DFT results

Formula, Symmetry, Case, Method, Remark, Result, observed
Zn₃BeS₄, #156, -1% biaxial strain in the (11-20) plane, PET-OMat-S (machine-learned potential), -, volume 18.6 Å³ per atom, -
NbTaMgO₆, #102, -, DFT-PBEsol, -, mean electronic relative permittivity 5.556; long-wavelength refractive index (mean over directions) 2.357; birefringence (extraordinary less ordinary index) 0.104, -
magnesium silicon nitride, #156, -, GW (G0W0@PBE), -, calculated smallest direct gap 3.015 eV, "MgSiN2 (Pna21): smallest direct gap 6.35 eV (film, optical transmittance)"
FeLa₂CaO₆, #148, -, DFT (LDA), -, net moment 0.20 μB per atom, -
GaCr₃O, #221, at 15 GPa, DFT-r2SCAN, -, calculated band gap 0.00 eV, -
Sn₂CSi₅, #35, at 3 GPa, DFT-r2SCAN, -, calculated band gap 0.00 eV, -
Zn₄PbS₅, #119, -, DFT-PBEsol, doubtful: it includes the strain energy of another functional's geometry, energy of formation -0.66 eV per atom, -
Sn6Si5C, P3m1, -, PET-MAD-S 1.6 (machine-learned potential), -, volume 25.5 Å³ per atom, -
Mo3ReS8, P-6m2, -, DFT (LDA), -, density of states within about 0.4 eV of the Fermi level 0.264 states/eV per atom, -
WPCl, #187, at 0.5 GPa, LDA (VWN), -, density of states within about 0.2 eV of the Fermi level 0.647 states/eV per atom, -
ZrTiSn2Se8, P2/m, on the lattice of ZrTiSn2S8, DFT-r2SCAN, -, density of states within about 0.4 eV of the Fermi level 0.203 states/eV per atom, -
NiAs-type SnPt, -, -, RPBE, -, volume 21.3 Å³ per atom, volume 19.91 Å³/atom (diffraction)